Computed values

At the r2SCAN+D3(BJ)-ATM level, MgPd6In (P4/mmm, #123) shows an average volume per atom of 15 Å³/atom.
At the mBEEF level, CdBi2 (P-3m1) shows an average DOS within approximately ±0.2 eV of the Fermi level of 0.464 states/eV per atom and an avg. Fermi velocity vF of 7.480 10⁵ m/s.
At the rev-vdW-DF2 level, H2VO3 (C2/c, #15) (alternating spin-up and spin-down (001) planes) shows an average volume per atom of 8 Å³/atom.
According to HSE06, Y6WS12 (R-3, #148) (biaxial ε∥ = -2.4%, (0001) plane) has an average volume per atom of 23 Å³/atom.
According to vdW-DF-cx, MgAsP (C222, #21) (sheared by +2.25% between the [001] and [010] axes) has a computed VBM–CBM gap of 1.1 eV.
At the PBEsol level, La6InPb2 (P-62m, #189) shows a single-crystal elastic constant C33 of 48.24 GPa, a single-crystal elastic constant C44 of 14.88 GPa, a Poisson's ratio (Voigt–Reuss–Hill average) of 0.369, a polycrystalline longitudinal elastic wave velocity vl of 2.881 km s⁻¹, a polycrystalline shear wave velocity of 1.312 km s⁻¹ and a θD from the mean sound velocity of 137.8 K.
At the GW (G₀W₀@PBE) level, AlB5N6 (P3m1, #156) (P = 6 GPa) shows a computed VBM–CBM gap of 4.7 eV.
At the GFN1-xTB (tight binding) level, Al7P6Sb (Cm, #8) (P = 1 GPa) shows an average volume per atom of 22 Å³/atom.
According to MS2, Sr2Y2O5 (P4/mmm) has a formation energy from the elements of -3.2 eV per atom.
At the GW (G₀W₀@HSE06) level, Mg2AgAlTe4 (I-42m, #121) shows a computed VBM–CBM gap of 3.2 eV.
At the PET-MAD-S 1.6 (machine-learned potential) level, ordered YSc0.5Al0.5N2 (C2/m, #12) (+2% strain along the [010] axis, no transverse cell relaxation) shows an E_strained − E_unstrained of 5.108 meV atom⁻¹ and a σ_uniaxial (tensile > 0) of 6.472 GPa.
According to PBEsol, TiMnIr (Imma, #74) has an average volume per atom of 14 Å³/atom.
According to HSEsol, scheelite-type CaMoO4 (I41/a) (+1.6% biaxial strain in the (100) plane, other dimensions held) has a computed lowest direct band-gap energy E_dir of 5.001 eV. As measured, unstrained CaMoO4 (tetragonal scheelite, I41/a) has a band gap of 4.5 eV (single crystal, optical absorption).
According to HSE06, ordered CdHf0.5Zr0.5N2 (Imma, #74) (Imma atomic arrangement with 46% mixed pairs) has a computed VBM–CBM gap of 2.3 eV.
According to PBEsol, Hf2Nb3Te4 (Cm) has a ρ of 9.562 g/cm^3, a mean nearest-neighbour distance of 2.824 Å, a cell parameter a of 14.62 Å, a b lattice parameter of 3.714 Å, a length of lattice vector c of 10.35 Å and a lattice angle β of the conventional cell of 134.9 deg.
At the r2SCAN-L level, BaWSe3 (Pm-3m) shows an average volume per atom of 26 Å³/atom.